| formula | space group | case | method | remark | result | experimental value |
|---|---|---|---|---|---|---|
| Fe3Si | Fm-3m | +2.4% uniaxial strain along [001], other dimensions held | LDA | - | density of states within about 0.2 eV of the Fermi energy 1.099 states/eV per atom; mean Fermi velocity ⟨vF⟩ 1.749 10⁵ m/s; spin polarization near the Fermi level 25.44 %; maximum local spin moment 2.372 μ_B | unstrained Fe3Si (Fm-3m): ordered moment = 1.2 μB (for Fe) |
| BiN2F5 | No. 71 | - | HSE06+D3 | doubtful: two programs disagree under rev-vdW-DF2 | b-axis lattice constant 7.634 Å; lattice constant c 9.024 Å | - |
| BaNi4O8 | No. 166 | - | PBEsol | - | density of states within about 0.4 eV of the Fermi energy 0.662 states/eV per atom; spin polarization near the Fermi level 54.07 %; maximum local spin moment 0.723 μ_B | - |
| NaLiTiF6 | No. 149 | - | PET-OMat-S (machine-learned potential) | - | cell volume per atom 12.0 Å³ per atom | - |
| La2Cu2AlInGa4 | No. 25 | -1.5% (100) biaxial strain | r²SCAN | - | cell volume per atom 19.5 Å³ per atom | - |
| IrCuZnGa | I-4m2 | +2.4% biaxial strain in the (001) plane | r²SCAN | - | strain component in the direction normal to (001) -3.664 % | - |
| AuIn2SnBi | No. 156 | +3% (0001) biaxial strain | HSE06 | - | computed E_gap 0.00 eV | - |
| Ta2Nb2SiC2 | No. 160 | R3m chemical order, 21% hetero-pairs | PET-MAD-S 1.6 (machine-learned potential) | - | cell volume per atom 13.9 Å³ per atom | - |
| B3AlN2As2 | No. 6 | - | PET-MAD-S 1.6 (machine-learned potential) | - | formation energy -0.26 eV/atom | - |
| W3MoO12 | No. 107 | at p = 6 GPa | MS2 | doubtful | me* 0.24 mₑ | - |
| Y2NiPdAs2 | Pmc21 | +1.6% uniaxial strain along [010] | r²SCAN | - | distance from nickel to the furthest atom in its first coordination sphere 2.341 Å; mean transverse strain ε_trans -0.631 % | - |
| carbon dioxide phase I | - | - | optB88-vdW | - | cell volume per atom 13.6 Å³ per atom | volume = 14.82 Å³/atom (150 K, diffraction) |